Simulation summary

4H-Si (P6_3/mmc) by GFN1-xTB (tight binding) -> cell volume per atom 22.0 Å3/atom; vs measured: Si (Fd-3m): volume 20.02 Å³/atom (298 K, diffraction)
Cd3Hg2Zn2Te7 (R3m) by DFT-PBE -> cell volume per atom 34.5 Å3/atom
TiMoCo4 (F-43m) by MACE-MPA-0 (machine-learned potential) -> cell volume per atom 12.3 Å3/atom
Al (Im-3m), P = 2 GPa by DFT (r2SCAN) -> cell volume per atom 15.7 Å3/atom; vs measured: Al (Fm-3m) at ambient pressure: volume 16.41 Å³/atom (diffraction)
TaWNi6 (P-6m2) by DFT-PBEsol -> cell volume per atom 11.7 Å3/atom
beta-K2CO3 (C2/c) by PET-OMat-S (machine-learned potential) -> cell volume per atom 16.6 Å3/atom; vs measured: K2CO3 (P21/c): volume 15.71 Å³/atom (diffraction)
Ta2O5 (Pmmn), +1% biaxial strain in the (100) plane by PET-MAD-S 1.6 (machine-learned potential) -> cell volume per atom 14.0 Å3/atom; vs measured: unstrained Ta2O5 (Pmmm): volume 12.73 Å³/atom (diffraction)
MgZn2O3 (P63mc) by rigid-ion Morse (force field) -> cell volume per atom 11.8 Å3/atom
AgLiCuS2 (I-4m2), P = 8 GPa by PET-OMat-S (machine-learned potential) -> cell volume per atom 14.8 Å3/atom
MgZnO2 (R3m), +2.4% biaxial strain in the (0001) plane by rigid-ion Morse (force field) -> cell volume per atom 12.2 Å3/atom
RhCo (Pm-3m) by DFT (r2SCAN) -> cell volume per atom 13.0 Å3/atom
LaIrSi3 (I4mm), (001)-plane biaxial strain: -2% by DFT (r2SCAN) -> cell volume per atom 17.7 Å3/atom; vs measured: unstrained LaIrSi3 (I4mm): volume 18.04 Å³/atom (diffraction)
InGa2As3 (Imm2) by rev-vdW-DF2 -> cell volume per atom 25.7 Å3/atom
OsO2 (P42/mnm) by DFT-PBEsol -> cell volume per atom 10.6 Å3/atom; vs measured: volume 10.75 Å³/atom (diffraction)
Pd2Si (Pnnm), at 10 GPa by PET-MAD-S 1.6 (machine-learned potential) -> cell volume per atom 13.8 Å3/atom; vs measured: Pd2Si (P-62m) at ambient pressure: volume 13.94 Å³/atom (diffraction)
CeCdCuO4 (I4mm), +1.5% uniaxial strain along [110] by DFT (r2SCAN) -> cell volume per atom 12.6 Å3/atom
In4AlSb5 (R3m) by DFT (LDA) -> cell volume per atom 32.9 Å3/atom
Na12Au2CuAgO8 (Amm2) by DFT (r2SCAN) -> cell volume per atom 17.5 Å3/atom
Cd2Zn2S3Te (P3m1) by MACE-MPA-0 (machine-learned potential) -> cell volume per atom 25.3 Å3/atom
SnGe7Se8 (Cm), (001)-plane biaxial strain: +0.8% by DFT (LDA) -> cell volume per atom 22.5 Å3/atom
W (Im-3m) by LAK -> cell volume per atom 16.2 Å3/atom; vs measured: volume 15.85 Å³/atom (298 K, diffraction)
Sn7ZnO8 (Pmm2) by PBE+D3(BJ) -> cell volume per atom 17.4 Å3/atom
TaNbC2 (P-6) by DFT-PBEsol -> cell volume per atom 11.9 Å3/atom
BiInO3 (Pnma), (001)-plane biaxial strain: +1% by DFT-PBE -> cell volume per atom 14.4 Å3/atom; vs measured: unstrained BiInO3 (Pnma): volume 13.99 Å³/atom (diffraction)